Calculated properties

CsGeSbI6 (space group P312) (on the lattice of TlGeSbI6) was studied in PBEsol (remark: without LO-TO splitting), where its ω_max(Γ) equals 175 cm^-1.
Within SevenNet-l3i5 (machine-learned potential), tetragonal Rb2TeO2F4 (space group I4/m) (remark: without LO-TO splitting) is found to have an ω_max(Γ) of 790 cm^-1.
Within r²SCAN, rhombohedral KIrS2 (space group R3m) (+3% uniaxial strain along [0001]) (remark: without LO-TO splitting) is found to have an ω_max(Γ) of 344 cm^-1.
Within EAM (force field), Ni3PdAg (space group C2/c) (remark: without LO-TO splitting) is found to have an ω_max(Γ) of 250 cm^-1.
Measurements on ScN (Fm-3m) find a highest zone-centre phonon of 340.7 cm⁻¹ (film, spectroscopic ellipsometry). cubic ScN (+1.5% biaxial strain in the (110) plane) was studied in r²SCAN (remark: without LO-TO splitting), where its ω_max(Γ) equals 292 cm^-1.
Within r²SCAN, inverse perovskite Ti3InN (remark: without LO-TO splitting) is found to have an ω_max(Γ) of 579 cm^-1.
cubic FrCsTiCl6 (space group F-43m) was studied in r²SCAN (remark: without LO-TO splitting), where its ω_max(Γ) equals 323 cm^-1.
orthorhombic CaB2C2 (space group Pnnm) was studied in PET-OMAD-S (machine-learned potential) (remark: without LO-TO splitting), where its ω_max(Γ) equals 1063 cm^-1.
Within optPBE-vdW, rhombohedral ordered In0.8Al0.2N (space group R3m) (-4.5% uniaxial strain along [1-100]) (remark: without LO-TO splitting) is found to have an ω_max(Γ) of 730 cm^-1.
hexagonal ordered Ba0.5Ca0.5As (space group P-6m2) (+1% uniaxial strain along [1-100]) was studied in PBEsol (remark: without LO-TO splitting), where its ω_max(Γ) equals 222 cm^-1.
Within r²SCAN, Cs2RbInF6 (space group Fm-3m) (remark: without LO-TO splitting) is found to have an ω_max(Γ) of 508 cm^-1.
orthorhombic HfScCoNi (space group Amm2) was studied in r²SCAN (remark: without LO-TO splitting), where its ω_max(Γ) equals 246 cm^-1.
tetragonal Ca4La4IrRu (space group I4/mmm) (+1% biaxial strain in the (001) plane, other dimensions held) was studied in PBEsol (remark: without LO-TO splitting), where its ω_max(Γ) equals 213 cm^-1.
Within HSE06, trigonal In2GaN2As (space group P3m1) (remark: without LO-TO splitting) is found to have an ω_max(Γ) of 607 cm^-1.
In experiments on unstrained InSb (F-43m), the highest zone-centre phonon is 184.8 cm⁻¹. Within rVV10, tetragonal InSb (space group P4/nmm) (on the lattice of InBi) (remark: without LO-TO splitting) is found to have an ω_max(Γ) of 131 cm^-1.
Zr2CuAs4 (space group P-4m2) was studied in HSE06 (remark: without LO-TO splitting), where its ω_max(Γ) equals 230 cm^-1.